Crystal, Space group, System, Theory, Remark, Result, experiment
AlGa3As3Sb, #38, -, hybrid DFT (HSE06), -, computed Eg^dir 0.988 eV; hole effective mass (harmonic mean over directions) 0.144 mₑ; G_VRH 42.80 GPa; Hill-averaged Young's modulus 106.0 GPa; Poisson's ratio (Hill) 0.238; empirically predicted hardness HV 6.463 GPa, -
Mo2BaK2O8, #166, under uniaxial strain of -2% in the [1-100] direction, r²SCAN0, -, computed Eg^dir 7.200 eV, -
HfZr2Se3S3, P1, -, HISS, -, computed Eg^dir 2.355 eV, -
LaScTa2O8, C2, -2% biaxial strain in the (100) plane, GW (G0W0@HSE06), -, computed Eg^dir 6.030 eV, -
BeCd3S4, I-42m, -, r²SCAN+SOC, -, computed Eg^dir 2.131 eV, -
KAs4O6Br, #191, -, r²SCAN0, -, computed Eg^dir 5.624 eV, -
CaNbSbO6, Cm, -, DFT-PBEsol, -, computed Eg^dir 2.878 eV, -
InNbO4, P2/c, -, evGW0@r²SCAN, -, computed Eg^dir 5.303 eV, -
wurtzite GaP, -, biaxially strained by +1% in the (11-20) plane, sX-LDA, -, computed Eg^dir 1.766 eV, "GaP (wurtzite, P63mc): band gap = 2.13 eV (nanostructure, 4 K)"
NaTlFe2Se4, C2, -, PBE0, doubtful, computed Eg^dir 2.449 eV, -
ordered Mg0.125Zn0.875O, #156, biaxially strained by +1.5% in the (0001) plane, DD-r²SCANH, -, computed Eg^dir 3.799 eV, -
SnO2, #40, -, hybrid DFT (HSE06), -, computed Eg^dir 3.970 eV, "SnO2 (rutile, P42/mnm): band gap = 3.6 eV (direct, low temperature)"
SbSCl, #156, -, DFT (LDA), -, computed Eg^dir 1.137 eV, -
ordered In0.5Ga0.5Se, #31, -, DFT (LDA), -, computed Eg^dir 1.195 eV, -
AlGaSe5, I-4, at 1 GPa, hybrid DFT (HSE06), -, computed Eg^dir 2.488 eV, -
NbLi3O4, #139, at a pressure of 4.5 GPa, hybrid DFT (HSE06), -, computed Eg^dir 2.698 eV, -
In2Al3As4Sb, Cm, on the lattice of In2Al3P4Sb, hybrid DFT (HSE06), -, computed Eg^dir 2.016 eV, -
ordered MgS0.2Te0.8, #160, -, r²SCAN0, -, computed Eg^dir 3.706 eV, -
o-HfO2, #29, biaxially strained by +1% in the (100) plane, DD-RSH-CAM, -, computed Eg^dir 7.358 eV, unstrained HfO2 (phase not stated): smallest direct gap = 5.9 eV
Sn3Mg4GeSb8, #1, -, r²SCAN+SOC, -, computed Eg^dir 0.576 eV, -
AsCl2Br, #1, -, HISS, -, computed Eg^dir 3.522 eV, -
K3ClBr2, #164, at a pressure of 1.5 GPa, WC, -, computed Eg^dir 4.619 eV, -
Li5AlO4, P2/m, -, DD-r²SCANH, -, computed Eg^dir 8.923 eV, -
Al3GaIn2N6, #157, -, DSH, -, computed Eg^dir 3.213 eV, -